GGA-PBE run on niobium tin selenide NbSn₃Se₈ (Cmmm, #65), at 1 GPa (remark: doubtful: the cells may differ in a second way, such as a distortion that only some of them made, so their differences needn't come from the stated change) finished: atomic volume = 27 A^3/atom
MACE-MPA-0 (machine-learned potential) run on B₁₂PbSn (P4/mmm, #123), at 12 GPa finished: atomic volume = 10 A^3/atom
Tersoff (force field) run on 8H-silicon carbide (P6₃mc, #186), initial structure: P63mc, variant 1 finished: atomic volume = 10 A^3/atom [measured: volume = 10.34 Å³/atom (8-layer polytype, diffraction)]
GGA-PBE run on BeSO4 (I-4), at 6 GPa finished: atomic volume = 11 A^3/atom [measured: BeSO4 (I-4) at ambient pressure: volume = 11.59 Å³/atom (diffraction)]
GGA-PBE run on WTaCN (P3m1, #156) finished: atomic volume = 11 A^3/atom
PET-OMAD-S (machine-learned potential) run on barium gold antimonide BaAu₄Sb₂ (R3̄m, #166) finished: atomic volume = 23 A^3/atom
PET-OMAD-S (machine-learned potential) run on GeBiSbS₄ (I4̄m2, #119) finished: atomic volume = 23 A^3/atom
r²SCAN run on NbV₃C₃Si (Immm, #71) finished: atomic volume = 11 A^3/atom
GGA-PBE run on cesium rubidium fluoride Cs₂RbF₃ (I4/mmm, #139), -1.2% equibiaxial strain in (110) finished: atomic volume = 27 A^3/atom
MACE-MPA-0 (machine-learned potential) run on yttrium tantalum niobium oxide Y₂TaNbO₈ (Pnc2, #30) finished: atomic volume = 13 A^3/atom
GGA-PBE run on hafnium titanium oxide HfTi₃O₈ (P2/m, #10) finished: atomic volume = 11 A^3/atom
r²SCAN run on Ti2Co2GeSi (P-6) finished: atomic volume = 13 A^3/atom
PET-OMAD-S+D3(BJ) (machine-learned potential) run on lithium hafnium oxide Li₈HfO₆ (R3̄, #148), -2.4% equibiaxial strain in (112̄0) finished: atomic volume = 8 A^3/atom
PBE+D3(BJ) run on zirconium disulfide (ZrS₂) (P3̄m1, #164) finished: atomic volume = 22 A^3/atom
GGA-PBEsol run on germanium nitride (Ge₃N₄) (I4̄3d, #220) finished: atomic volume = 11 A^3/atom
r2SCAN+rVV10 run on boron arsenide (BAs) (P6₃/mmc, #194), -1.5% equibiaxial strain in (0001) finished: atomic volume = 18 A^3/atom [measured: unstrained BAs (F-43m): volume = 13.63 Å³/atom (diffraction)]
GGA-PBE run on ZrHfCN (R3m, #160) finished: atomic volume = 12 A^3/atom
SevenNet-0 (machine-learned potential) run on silver plumbite (Ag₂PbO₂) (C2/c, #15) finished: atomic volume = 19 A^3/atom [measured: volume = 17.30 Å³/atom (diffraction)]
optB88-vdW run on RbLaF4 (R-3m) finished: atomic volume = 19 A^3/atom [measured: RbLaF4 (Pnma): volume = 16.84 Å³/atom (295 K, diffraction)]
r²SCAN run on tetragonal barium titanate (P4mm, #99), -0.5% equibiaxial strain in (100) finished: atomic volume = 13 A^3/atom [measured: unstrained BaTiO3 (P4mm): volume = 12.85 Å³/atom (diffraction)]
DFT-LDA run on bismuth aluminum oxide BiAlO₃ (R3m, #160), -1.2% equibiaxial strain in (0001) finished: atomic volume = 10 A^3/atom
GGA-PBE run on rubidium tetrafluoroaluminate (RbAlF₄) (Pmmn, #59) finished: atomic volume = 15 A^3/atom [measured: volume = 13.51 Å³/atom (diffraction)]
GGA-PBEsol run on KCsBrI (P4mm, #99), -2% equibiaxial strain in (100) finished: atomic volume = 46 A^3/atom
rev-vdW-DF2 run on BiGe₂SbSe₅ (P3m1, #156) finished: atomic volume = 26 A^3/atom
GGA-PBEsol run on Sn3Si5 (Cmm2), -2% uniaxial strain along [100] finished: atomic volume = 25 A^3/atom
MACE-MPA-0+D3(BJ) (machine-learned potential) run on GaInPSb (P3m1, #156), -1.2% equibiaxial strain in (0001) finished: atomic volume = 27 A^3/atom
MACE-MPA-0 (machine-learned potential) run on PtMn intermetallic (P4/mmm, #123) (remark: doubtful: it relaxed to a cell whose proportions differ from the given one's by over 8%) finished: atomic volume = 15 A^3/atom [measured: volume = 13.79 Å³/atom (diffraction)]
GFN1-xTB (tight binding) run on In₃P₂As (Cc, #9) finished: atomic volume = 27 A^3/atom
r²SCAN run on CuAu-I ordered InGaAs₂, -1% equibiaxial strain in (001) finished: atomic volume = 25 A^3/atom
GFN1-xTB (tight binding) run on palladium nickel silicide PdNi₃Si₄ (Pm, #6) (remark: doubtful: it relaxed to a cell whose proportions differ from the given one's by over 8%) finished: atomic volume = 14 A^3/atom
GGA-PBE run on TiTaAl₂ intermetallic (P3m1, #156) finished: atomic volume = 17 A^3/atom
PET-MAD-S 1.6 (machine-learned potential) run on lithium palladium antimonide LiPd₂Sb (Fm3̄m, #225) finished: atomic volume = 16 A^3/atom